ReIn$_6$O$_{12}$ [R$\bar{3}$] was studied in r2SCAN, where its V/N equals 12.3 Å³ per atom.
WNa$_2$F$_6$ [I4/mmm] was studied in r2SCAN, where its V/N equals 14.1 Å³ per atom.
Within PBEsol, Co$_3$ScC [Pm$\bar{3}$m] is found to have a V/N of 10.6 Å³ per atom.
Within r2SCAN, KAu3Se2 [P-3m1] is found to have a V/N of 28.5 Å³ per atom.
Within r2SCAN, copper germanium sulfide [Cmc2$_1$] is found to have a V/N of 18.3 Å³ per atom.
Within r²SCAN+D4, GaBi$_3$PoTe$_4$ [P3m1] is found to have a V/N of 33.4 Å³ per atom.
Within r²SCANh, MoTiSr$_2$O$_6$ [I4/m] is found to have a V/N of 12.2 Å³ per atom.
Within r2SCAN, cesium sulfide [Fm$\bar{3}$m] is found to have a V/N of 45.3 Å³ per atom. When Cs2S (Pnma) is measured, the volume is 39.93 Å³/atom (diffraction).
Within r2SCAN, Sn$_5$Ca$_3$ [P2$_1$/m] is found to have a V/N of 30.4 Å³ per atom.
Within HSE06, HoNaO$_2$ [R$\bar{3}$m] is found to have a V/N of 13.6 Å³ per atom.
Within r2SCAN, AlBP$_2$O$_8$ [C2] is found to have a V/N of 11.7 Å³ per atom.
Within r2SCAN, Fe$_2$LaBaON$_3$ [C2/m] is found to have a V/N of 15.0 Å³ per atom.
aluminum oxyhydroxide [Fdd2] was studied in r2SCAN, where its V/N equals 7.0 Å³ per atom. Measurements on AlO(OH) (Pnma) find a volume of 7.38 Å³/atom (diffraction).
Within PBE, NaNbO2 [P63/mmc] is found to have a V/N of 11.2 Å³ per atom. As measured, NaNbO2 (P63/mmc) has a volume of 11.01 Å³/atom (diffraction).
Within PBE, SnSc$_2$S [R$\bar{3}$m] is found to have a V/N of 20.9 Å³ per atom.
Within r²SCAN+rVV10, AuTeI [P2$_1$/c] is found to have a V/N of 33.9 Å³ per atom. Experiment gives it a volume of 32.36 Å³/atom (diffraction).
Al$_2$CoLi$_2$ [I4/mmm] was studied in PBE, where its V/N equals 14.5 Å³ per atom.
Within LAK, AlLi$_3$P$_2$ [I$\bar{4}$2d] is found to have a V/N of 16.2 Å³ per atom.
Cs$_2$GeXeF$_6$ [I4/mmm] was studied in r²SCAN+rVV10, where its V/N equals 21.8 Å³ per atom.
Fe$_3$Mn$_2$Ca$_3$O$_{12}$ [P1] was studied in r2SCAN, where its V/N equals 11.7 Å³ per atom.
LuRbSe$_2$ [R$\bar{3}$m] was studied in r²SCAN+rVV10, where its V/N equals 28.9 Å³ per atom. As measured, LuRbSe2 (R-3m) has a volume of 29.06 Å³/atom (153 K, diffraction).
Within r2SCAN, cesium dichloroiodide [R$\bar{3}$m] is found to have a V/N of 36.3 Å³ per atom. Experiment gives CsICl2 (R-3m) a volume of 35.27 Å³/atom (diffraction).
TbLu3C2F2 [R3m] was studied in r2SCAN, where its V/N equals 16.9 Å³ per atom.
Within r²SCAN+U, MoCrCl$_6$ [P$\bar{6}$2m] is found to have a V/N of 26.8 Å³ per atom.
CdKBr$_3$ [R$\bar{3}$] was studied in r²SCAN+rVV10, where its V/N equals 32.9 Å³ per atom.
TiNaSi$_2$O$_6$ pyroxene [C2/c] was studied in r²SCAN+U, where its V/N equals 11.0 Å³ per atom. Experiment gives it a volume of 10.93 Å³/atom (240 K, diffraction).
Within r2SCAN, ThOsPtSi2 [P4/nmm] is found to have a V/N of 17.6 Å³ per atom.
Within r²SCAN+rVV10, CdBaTe$_2$ [I$\bar{4}$2d] is found to have a V/N of 37.0 Å³ per atom.
Ca$_5$Sr$_4$ [P$\bar{3}$m1] was studied in r²SCAN+rVV10, where its V/N equals 48.3 Å³ per atom.
C15b Ni$_5$Zr was studied in r2SCAN, where its V/N equals 12.2 Å³ per atom.
Within HSE06, MnNiS$_2$ [Cm] is found to have a V/N of 18.5 Å³ per atom.
Within r2SCAN, CrTl$_2$NaF$_6$ [Fm$\bar{3}$m] is found to have a V/N of 14.9 Å³ per atom.